Computed values

Compound, Symmetry, System, Functional, Remark, Result, experimental value
tin silicide Sn3Si5, "P-43m, cubic", -, PBEsol, -, bulk elastic modulus 68 GPa, -
potassium magnesium iron fluoride K3MgFe2F9, "Cmmm, orthorhombic", -, PBE+U, -, formation energy per atom -3.06 eV/atom, -
intermetallic Ru2Co3Cu5, "P-6m2, hexagonal", biaxially strained by +1% in the (10-10) plane, PBE, -, "DOS within ~0.2 eV of E_F 0.829 states/eV per atom; spin polarization near the Fermi level -14.68 %; max. atomic spin moment m_s 1.451 μ_B; ΔE vs. the undeformed cell 1.748 meV per atom; average in-plane normal stress (+ tensile, − compressive) 2.869 GPa", -
aluminum sulfide Al2S3, "Cc, monoclinic", -4.5% biaxial (001) strain at constant perpendicular cell length, PBEsol, -, "ΔE vs. the undeformed cell 26.35 meV per atom; average in-plane normal stress (+ tensile, − compressive) -5.120 GPa", -
SbB7N8, Amm2, -, rev-vdW-DF2, -, volume 10.1 Å^3/atom, -
CdI2-type HfS2, -, biaxially strained by -3% in the (0001) plane, r2SCAN, -, conduction-band effective mass 0.46 m₀, -
Sb2SeTe2, -, "2D slab, biaxial in-plane strain ε = +3%", LDA, -, ΔE vs. the undeformed cell 13.32 meV per atom; mean normal membrane stress (tension positive) 2.290 N/m, -
BaSnHfTiO6, "F-43m, cubic", -, LAK, -, conduction-band effective mass 0.79 m₀, -
ruthenium iridium oxide RuIrO4, "Cmmm, orthorhombic", biaxially strained by -2.4% in the (010) plane, MS2, -, DOS within ~0.2 eV of E_F 0.414 states/eV per atom, -
orthorhombic tridymite (SiO2), "C2221, orthorhombic", -, PBEsol, -, lattice parameter along the a axis 4.990 angstrom; lattice parameter b 8.840 angstrom; lattice parameter c 8.322 angstrom; volumetric mass density 2.174 g/cm³; mean NN distance 1.614 angstrom; d_min(Si–first shell) 1.609 angstrom, "a = 5.034, b = 8.755, c = 8.212 Å (diffraction, on the paper's own axes), density = 2.26 g/cm³ (α-tridymite)"
SbSBr, Pnma, -, PBE+D3(BJ), -, theoretical direct band gap 1.803 eV, band gap = 2.22 eV
barium indium niobium oxide Ba2InNbO6, "P4/mmm, tetragonal", -, HSE06@PBE, -, theoretical direct band gap 3.428 eV, -
molybdenum nickel silicide MoNiSi, "F-43m, cubic", -, PBEsol, -, volume 14.2 Å^3/atom, -
AuCu3-type LuGa3, -, -, BLYP, -, "C44 19.27 GPa; ν_VRH 0.321; speed of sound (longitudinal, polycrystalline) 3.178 km s⁻¹; S-wave velocity of the polycrystalline material 1.633 km s⁻¹; θ_D^el 199.8 K", "Debye temperature = 232 K (cubic AuCu3-type, single crystal, calorimetric, specific heat)"
LiBrF6, "R-3, rhombohedral", -, PBEsol, doubtful, conduction-band effective mass 7.23 m₀, -
Cd2BiTaO6, R-3, -1% biaxial strain in the (0001) plane, HSE06@PBE, -, theoretical electronic band gap 3.20 eV, -
alpha-HgI2, -, +2.4% biaxial (001) strain at constant perpendicular cell length, vdW-DF-cx, doubtful: it relaxed to a cell whose proportions differ from the given one's by over 8%, "ΔE vs. the undeformed cell 7.163 meV per atom; average in-plane normal stress (+ tensile, − compressive) 1.187 GPa", -
barium strontium cadmium arsenide BaSrCd4As4, "P-3m1, trigonal", at a pressure of 0.5 GPa, PET-OMat-S+D3(BJ) (machine-learned potential), -, volume 25.9 Å^3/atom, -
indium sulfide InS, -, 2D slab, rev-vdW-DF2, -, VBM depth below vacuum 6.67 eV, -
cadmium manganese selenide CdMnSe2, "Cm, monoclinic", +1.6% biaxial (010) strain at constant perpendicular cell length, LDA, -, max. atomic spin moment m_s 4.580 μ_B, -
magnesium zinc selenide MgZnSe2, "P3m1, trigonal", P3m1 atomic arrangement with 12% mixed pairs, PET-MAD-S 1.6+D3(BJ) (machine-learned potential), -, relative energy vs. the P3m1 ordering with 38% heteroatomic pairs -4.582 meV per atom, -
Zn7Se2Te5, "R3m, rhombohedral", -, PBE, -, conduction-band effective mass 0.08 m₀, -
platinum palladium silicide PtPdSi2, "Pmn21, orthorhombic", -, r2SCAN, -, DOS within ~0.2 eV of E_F 0.250 states/eV per atom, -
alpha-Sn, "Fd-3m, cubic", biaxially strained by -0.75% in the (001) plane, r2SCAN, without LO-TO splitting, highest Γ-point phonon frequency 191 1/cm, "Sn (diamond cubic (alpha-Sn), Fd-3m): highest zone-centre phonon = 198 cm⁻¹ (film, 300 K, Raman spectroscopy)"